Simulation summary

Task: estimate the RPA result for Heusler Pd2HfIn (on the r2SCAN structure) (remark: from fcc In).
Answer: formation energy per atom -0.75 eV atom⁻¹

Task: estimate the PBEsol with Hubbard-I f levels result for TbScO3 (Pnma) (on the r2SCAN structure).
Answer: calculated bandgap energy 4.40 eV
Experimentally, TbScO3 (Pnma) has a band gap of 5.61 eV (film, ellipsometry).

Q: What does r²SCAN, corrected for spin-orbit coupling give for W5B21 (P6_3/m)?
A: The formation energy per atom is -0.21 eV atom⁻¹.

Q: What does HSE06+D3 give for GGG (gadolinium gallium garnet)?
A: The polycrystalline shear modulus G is 90.5 GPa, the effective isotropic Young modulus Y is 233 GPa, the Poisson coefficient ν in the isotropic approximation is 0.286, the stiffness matrix element C11 is 298 GPa, the stiffness matrix element C12 is 123 GPa and the stiffness matrix element C13 is 123 GPa.
Experimentally, Gd3Ga5O12 (Ia-3d) has a shear modulus of 88.25 GPa (garnet, single crystal, 298 K, Hill average of single-crystal constants, adiabatic, ultrasonic pulse), a Young's modulus of 226.2 GPa (garnet, 298 K, Hill average of single-crystal stiffnesses), a Poisson's ratio of 0.281 (garnet, 298 K, Hill average of single-crystal stiffnesses), a C11 of 287 GPa (garnet) and a C12 of 116.01 GPa (garnet, single crystal, 293 K).

Q: What does DFT (PBEsol) give for 2H-tin(IV) sulfide?
A: The calculated bandgap energy is 1.41 eV.
Experimentally, SnS2 (P-3m1) has a band gap of 2.28 eV (single crystal, p-type, halogen-free vapor transport, 5% excess sulfur).

Q: What does B3LYP give for rock-salt rubidium fluoride (on the r2SCAN structure)?
A: The calculated bandgap energy is 7.87 eV.
In the lab, RbF (Fm-3m) shows a band gap of 10.3 eV (NaCl structure).

Q: What does BLYP give for B11 ZrAg?
A: The formation energy per atom is -0.14 eV atom⁻¹.

Task: estimate the PET-MAD (a learned potential that was trained on r²SCAN), at its own relaxed structure and not DFT's result for α-cadmium arsenide (I4_1/acd).
Answer: formation energy per atom -0.18 eV atom⁻¹
When it is measured, the formation enthalpy is -56.01 kJ/mol (emf of a molten-salt cell).

Q: What does PET-OMATPES (a learned potential that was trained on r²SCAN), at its own relaxed structure and not DFT's give for rock-salt rubidium bromide?
A: The formation energy per atom is -2.05 eV atom⁻¹.
Measurements on RbBr (Fm-3m) find a formation enthalpy of -93.5 kcal/mol (298 K).

Q: What does r²SCAN0 give for tetragonal sodium tetrahydroborate (P4_2/nmc)?
A: The bulk elastic modulus is 22 GPa.
As measured, it has a bulk modulus of 22.2 GPa (tetragonal).

Q: What does r²SCAN+rVV10 give for C15 LaRu2?
A: The volume is 18.6 Å^3/atom.
Measurements on LaRu2 (Fd-3m) find a volume of 19.05 Å³/atom (diffraction).

Task: estimate the SCAN result for B1 silver(I) bromide.
Answer: longitudinal sound velocity 3.07 km s⁻¹, transverse sound speed c_T 1.29 km s⁻¹ and Θ_D 149 K
Measurements on it find a longitudinal speed of sound of 3.06 km/s (low temperature, LA phonon velocity near zone centre) and a Debye temperature of 150 K.